First-principles data

NaCo2F6 (C2/m, No. 12) by r2SCAN+U -> volume 13 Å³/atom
CoSbF5 (C2/c, No. 15) by HSE06 -> calculated energy gap 4.7 eV
Na2Li6PtO6 (R-3, No. 148) by HSE06 -> calculated energy gap 3.8 eV
CrAlGe (Fdd2) by r2SCAN -> absolute value of the nuclear quadrupole coupling constant of aluminum 5.92 MHz, highest-frequency Al NQR line 1.69 MHz, germanium electric field gradient (Vzz) -6.48 ×10²¹ V/m², η of the EFG at Ge 0.62, absolute value of the nuclear quadrupole coupling constant of germanium 30.7 MHz, highest-frequency Ge NQR line 4.96 MHz
Sr2La2Mn4O11 (I4/mmm, No. 139) by r2SCAN+U -> absolute value of the nuclear quadrupole coupling constant of lanthanum 9.05 MHz, highest-frequency La NQR line 1.94 MHz
NiTiWO6 (P-31c, No. 163) by HSE06 -> calculated energy gap 3.9 eV
K8O3I2 (C2/m, No. 12) by r2SCAN+rVV10 -> volume 34 Å³/atom
Rb3Sr2BiO6 (C2/m, No. 12) by r2SCAN -> average net Bader charge per Rb atom 0.82 e, average net Bader charge per Sr atom 1.58 e, average net Bader charge per Bi atom 2.44 e, average net Bader charge per O atom -1.34 e
NiFeCrO4 (P2_1, No. 4) by r2SCAN+U -> volume 11 Å³/atom
Ca3Rh7Ga2 (R-3m, No. 166) by r2SCAN -> unscreened Drude plasma energy 2.71 eV, lowest bare plasma energy over all polarisations 1.90 eV, energy of the lowest plasmon mode 10.35 eV, plasmonic FOM (−Re ε/Im ε) at 633 nm 0.62, fraction of incident sunlight absorbed by an opaque specimen 33 %, T_vis of a 10 nm film 21 %
Pt2CrAl (P4/mmm, No. 123) by r2SCAN -> volume 15 Å³/atom
LaPt3As (P4/nmm) by HSE06 -> calculated band gap including spin-orbit coupling 0.00 eV
SrHg2In2 (I4/mmm, No. 139) by r2SCAN -> ΔHf -0.4 eV per atom
Rb2SrPbF6 (Fm-3m, No. 225) by r2SCAN -> valence-band separation Ev1 − Ev2 2.28 eV
K3Er2TmO6 (C2/m, No. 12) by HSE06 (remark: 4f levels left out) -> calculated energy gap 5.7 eV
orthorhombic Ni4Nb2O9 (Pbcn, No. 60) by r2SCAN+U -> Pugh's ductility index (B/G) 2.35, longitudinal wave speed cL 6.92 km/s, transverse wave speed cT 3.61 km/s, mean sound velocity vm 4.04 km/s, Debye temperature (ΘD) 547 K, theoretical minimum κL 1.6 W m-1 K-1
Ba5SnGe2 (I4/mcm) by r2SCAN -> density of electronic states at εF 0.24 per eV per atom
CaPd2Sn (Pmmn, No. 59), 119Sn Mössbauer parameters by r2SCAN -> tin isomer shift referenced to SnO2 or CaSnO3 1.64 mm/s, electric quadrupole splitting at the tin nucleus -1.03 mm/s, tin electric field gradient (Vzz) 11.8 ×10²¹ V/m², η of the EFG at Sn 0.53
CaMgGe2 (Pnma, No. 62) by r2SCAN -> reflection dip wavelength λ_dip 670 nm, reflectivity at the dip wavelength 40 %
Na5InS4 (P2_1/m, No. 11) by r2SCAN -> dE_g/dP 18.6 meV/GPa, calculated derivative of the band gap with respect to ln V -0.47 eV, calculated V(∂Eg^dir/∂V) -0.47 eV, inverse volume compressibility 25.5 GPa
C6H8CoO4 (C2/c) by r2SCAN+rVV10 -> volume 9 Å³/atom; vs expt.: volume 9.14 Å³/atom (120 K, diffraction)
Sc4C2SbTe (P-6m2, No. 187) by r2SCAN -> bulk modulus 106 GPa
Tl2TiI4Br2 (C2/m, No. 12) by r2SCAN+rVV10 -> energy above the ground-state hull 7 meV per atom, cohesive energy (E_coh) 2.98 eV per atom, volumetric mass density 6.02 g/cm³, ΔEf with SOC -0.890 eV per atom
BaPdGa (C2/m, No. 12) by r2SCAN -> density of electronic states at εF 0.52 per eV per atom
C6H6N4O (P2_1/c, No. 14) by r2SCAN+rVV10 -> occupation n_2p per C atom 2.4, C 2p-band center vs. VBM (occupied states) -5.90 eV, occupation n_1s per H atom 0.5, H 1s-band center vs. VBM (occupied states) -6.79 eV, occupation n_2p per O atom 4.7, O 2p-band center vs. VBM (occupied states) -3.92 eV
Ag2HgSiTe3Se (Cm, No. 8) by r2SCAN+rVV10 -> inverse volume compressibility 38.1 GPa
LaPdSn (P-62m) by r2SCAN (remark: metallic, and in good metals electrons carry most of the heat) -> Wiedemann–Franz electronic thermal conductivity at 300 K 16 W m-1 K-1, Pugh's ductility index (B/G) 2.14, longitudinal wave speed cL 4.12 km/s, transverse wave speed cT 2.21 km/s, mean sound velocity vm 2.47 km/s, Debye temperature (ΘD) 255 K, theoretical minimum κL 0.57 W m-1 K-1
BaMnIrP2 (I-4m2, No. 119) by r2SCAN -> average spin moment per Mn atom including induced moments 2.75 μ_B
BaMgRuP (P4/nmm, No. 129) by r2SCAN+rVV10 (remark: elastically unstable) -> volumetric mass density 4.69 g/cm³
LaAcCr2O8 (I-4m2) by HSE06 -> calculated lowest direct bandgap 2.22 eV, calculated band gap including spin-orbit coupling 2.22 eV
ScIr3 (I4/mmm) by r2SCAN -> density of electronic states at εF 0.63 per eV per atom
CaY2Sc (P4/mmm, No. 123) by r2SCAN -> ΔHf 0.1 eV per atom